formula, space group, system, method, remark, result, observed
AlN₂Sc, P4/mmm, "under biaxial strain of +1.6% in the (001) plane, other dimensions fixed", PET-MAD-S 1.6 (machine-learned potential), -, E_strain 7.965 meV per atom; average in-plane stress (σxx + σyy)/2 (tensile > 0) 7.641 GPa, -
KLiTe₂Zn, P3m1, -, LDA+U, -, mean atomic volume 27.2 Å³/atom, -
FeAl, Pm-3m, -, HSE06, "doubtful: the run may have ended in a false, metastable or unconverged electronic or spin state", average DOS within approximately ±0.4 eV of the Fermi level 0.761 states/eV per atom; spin polarization ratio near the Fermi energy -82.36 %; maximum local spin moment 0.932 μB, ordered moment 0 μB (for Fe)
Co₂GeZn₂, P-3m1, -, r2SCAN, -, mean atomic volume 13.3 Å³/atom, -
CsF₇LuY, Amm2, keeping the CsLuScF₇ lattice, PBEsol, without LO-TO splitting, top zone-centre optical mode 549 cm⁻¹, -
Au₂Pt, C2/m, -1.2% uniaxial deformation along [100], r2SCAN, -, mean atomic volume 16.7 Å³/atom, -
O₆SrV₂, C2/m, pressure: 4 GPa, HSE06, -, calculated band gap 3.83 eV, -
HgS₄Sb₂, C2/m, -, r²SCAN+D3(BJ), -, Hg–neighbour distance averaged over the 2 closest atoms 2.356 Å, -
BaSrZnGa, R3m, -, PBEsol+SOC, -, average DOS within approximately ±0.2 eV of the Fermi level 1.076 states/eV per atom; average electron speed at the Fermi level 2.274 10⁵ m/s, -
Ir₂ScZr, Fm-3m, -, SevenNet-l3i5 (machine-learned potential), -, frequency of the lowest Γ-point optical mode (negative values denote imaginary frequencies) -44.75 cm⁻¹, -
Ga₂InP₃, I-4m2, "under biaxial strain of +3% in the (001) plane, other dimensions fixed", PBEsol, -, E_strain 18.79 meV per atom; average in-plane stress (σxx + σyy)/2 (tensile > 0) 4.584 GPa, -
Ba2Al2Se5, P-3m1, -, LDA, -, ΔHf -1.26 eV atom⁻¹, -